[BLYP] tetragonal CsLaSn2O6 in P4/mmm, -0.5% uniaxial strain along [001]: calculated lowest direct bandgap = 1.099 eV
[HSE06+D3(BJ)] triclinic C5H6N2O5 in P-1, at 1 GPa: calculated lowest direct bandgap = 3.785 eV, m_h* (harmonic average over directions) = 2.014 m_e
[r2SCAN+D3(BJ)] hexagonal MgGa2SiO6 in P-6m2: calculated lowest direct bandgap = 1.521 eV
[rev-vdW-DF2] orthorhombic N2O in Pnma: calculated lowest direct bandgap = 5.754 eV
[PBE0] orthorhombic BiNS2F6 in Cmmm: calculated lowest direct bandgap = 3.730 eV
[hybrid DFT (HSE06)] scheelite-type YVO4 in I41/a, -1.5% uniaxial strain along [001]: calculated lowest direct bandgap = 4.476 eV, m_h* (harmonic average over directions) = 2.336 m_e, energy relative to the unstrained structure = 1.517 meV per atom, uniaxial stress σ (positive in tension) = -2.594 GPa; vs measured: unstrained YVO4 (I41/amd): band gap 3.8 eV
[DFT (r2SCAN)] orthorhombic Na2SiAsP in Ima2: calculated lowest direct bandgap = 1.375 eV
[DFT (LDA)] triclinic C4H5BrClN3 in P-1: calculated lowest direct bandgap = 2.223 eV
[hybrid DFT (HSE06)] MgGaF5 in C2/c, -3.6% biaxial strain in the (100) plane, other dimensions held: calculated lowest direct bandgap = 8.130 eV, m_h* (harmonic average over directions) = 3.724 m_e, energy relative to the unstrained structure = 24.14 meV per atom, average in-plane stress (σ_xx + σ_yy)/2 (tensile > 0) = -9.196 GPa
[WC] trigonal AlB2P2Sb in P3m1: calculated lowest direct bandgap = 0.658 eV
[rVV10] monoclinic C6Br6 in P21/c, +1.5% biaxial strain in the (100) plane, other dimensions held: calculated lowest direct bandgap = 2.119 eV
[hybrid DFT (HSE06)] triclinic P4Ta2O11 in P-1: calculated lowest direct bandgap = 3.361 eV
[TASK] rhombohedral Pb3CdSe2Te2 in R-3m, on the lattice of Pb3ZnSe2Te2: calculated lowest direct bandgap = 1.648 eV
[DFT (r2SCAN)] rhombohedral K4CdCl6 in R-3c, -1.5% biaxial strain in the (0001) plane: calculated lowest direct bandgap = 4.853 eV
[evGW0@r2SCAN] rhombohedral Pb3SnHgTe5 in R3m: calculated lowest direct bandgap = 0.697 eV
[HSE06@PBE] Cs2AgBiBr6 in Fm-3m: calculated lowest direct bandgap = 3.218 eV; vs measured: Cs2AgBiBr6 (Fm-3m): smallest direct gap 2.5 eV (film, optical absorption)
[hybrid DFT (HSE06)] RbInI4O12 in C2, +1% biaxial strain in the (001) plane: calculated lowest direct bandgap = 4.564 eV
[TASK] orthorhombic Cl in Fmmm: calculated lowest direct bandgap = 2.747 eV
[HSE06+D3(BJ)] triclinic C7H3ClN2O2 in P-1, at 3 GPa: calculated lowest direct bandgap = 3.775 eV
[DFT (LDA)] Cd3MgZn2Se5Te in Cm: calculated lowest direct bandgap = 0.667 eV
[mBEEF] monoclinic Cs2SrSnGeTe4 in Cm, on the lattice of Cs2SrSnGeSe4: calculated lowest direct bandgap = 1.200 eV
[MN12-SX] orthorhombic KTlAu2I4 in I222, -3.6% biaxial strain in the (010) plane: calculated lowest direct bandgap = 3.387 eV
[hybrid DFT (HSE06)] In4Ga2P3As3 in P-4m2: calculated lowest direct bandgap = 1.078 eV
[DFT (LDA)] orthorhombic Li5NBr2 in Immm, +3% biaxial strain in the (001) plane, other dimensions held: calculated lowest direct bandgap = 2.142 eV